Calculated properties

As measured, SnO2 (P42/mnm) has a volume of 11.92 Å³/atom (diffraction).
Q: What does CHGNet 0.3.0 (machine-learned potential) give for rutile stannic oxide (space group P4_2/mnm, tetragonal)?
A: The atomic volume is 12.6 Å3/atom.

Task: estimate the DFT (PBE) result for anti-Ruddlesden-Popper Sr4Sb2O.
Answer: formation enthalpy -1.58 eV per atom